Computed values

Crystal	Space group	System	Theory	Computed bandgap [eV]	measured
N2NbRu	#164	with the lattice vectors of TaNbN2	GGA-PBEsol	0.00	-
greenockite (CdS)	-	-	GGA-PBEsol	1.05	band gap = 2.5 eV
RuMo3N4	P-6m2	on the lattice of TaMo3N4	GGA-PBEsol	0.00	-
CSi	#156	-	GW (G0W0@PBE)	2.63	CSi (6H, P63mc): band gap = 2.9 eV
BN	#187	biaxially strained by -1% in the (0001) plane	TASK	5.94	unstrained BN (P-6m2): optical gap = 6.04 eV (deep-UV cryogenic micro-photoluminescence of the exciton)
Hf2N4TiZr	#119	with the lattice vectors of Hf2TiNbN4	RPBE	0.00	-
GeSi3	#115	-	GW (G0W0@PBE)	0.87	-
B4PAsSb2	I-42m	-	MS2	1.02	-
rock-salt SrS	Fm-3m	+1% uniaxial strain along [001], other dimensions held	PW91	2.44	unstrained SrS (Fm-3m): band gap = 4.1 eV (298 K)
rock-salt CsF	-	-	GGA-PBE	5.30	band gap = 9.9 eV (rocksalt)
TaAgCo2	P4/mmm	on the lattice of TaRuCo2	GGA-PBE	0.00	-
w-InN	-	biaxially strained by -0.8% in the (0001) plane	HSE06+D3(BJ)	0.72	unstrained InN (P63mc): band gap = 0.7 eV (approximate)
CuSTeZn	#160	-	GGA-PBEsol	0.00	-
LiMgN	F-43m	-	r2SCAN+D3(BJ)	3.05	LiMgN (alloy, Fm-3m): band gap = 3.2 eV (photoacoustic spectroscopy)
Ruddlesden-Popper Ba2O4Sn	#139	uniaxial strain ∥ [001]: +1.6%	GGA-PBEsol	2.71	-
wurtzite AlN	#186	biaxially strained by -2% in the (0001) plane	HSE	5.86	unstrained AlN (2H, P63mc): band gap = 6.2 eV (direct)
AlRhRuTa	#99	-	LDA (VWN)	0.00	-
CNNaO	#160	external pressure of 5 GPa	SCAN	5.10	-
rock-salt MgO	-	-	GGA-PBEsol	4.65	band gap = 7.8 eV
VW3	#225	-	r²SCAN	0.00	-
rock-salt NZr	#225	shear strain of +0.75% between the [110] and [001] directions	GGA-PBEsol	0.00	unstrained NZr (Fm-3m): band gap = 0 eV (a metal, no gap)
PbSe4Sn3	#221	-	B3LYP	0.00	-
WC-type NV	-	-	r²SCAN	0.00	NV (NaCl type, Fm-3m): band gap = 0 eV (a metal, no gap)
NaYS2	R-3m	-	B3LYP	3.68	NaYS2 (R-3m): band gap = 4.01 eV (doped, band edge in photoluminescence excitation)
SrZn5	P6/mmm	-	PBEsol+D3(BJ)	0.00	-
Sb2SrZn2	#164	-	WC	0.00	band gap = 0.27 eV (polycrystal, thermal gap from the Seebeck maximum)
cubic BaF2	#225	external pressure of 4 GPa	HSE06@PBE	9.17	BaF2 (Fm-3m) at ambient pressure: band gap = 10.5 eV
InAlP2	P3m1	-	GGA-PBEsol	1.37	In0.5Al0.5P (zincblende random alloy, F-43m): smallest direct gap = 2.6 eV (film, low-temperature optical absorption)
AlInSb2	#156	-	GW (G0W0@PBE)	1.02	-
anatase (O2Ti)	-	biaxially strained by -1% in the (001) plane	GW (G0W0@PBE)	3.73	unstrained O2Ti (anatase, I41/amd): band gap = 3.2 eV (bulk)
cubic Rb2S	-	-	MS2	2.42	-
AlN2Ta	#156	-	LDA	0.00	-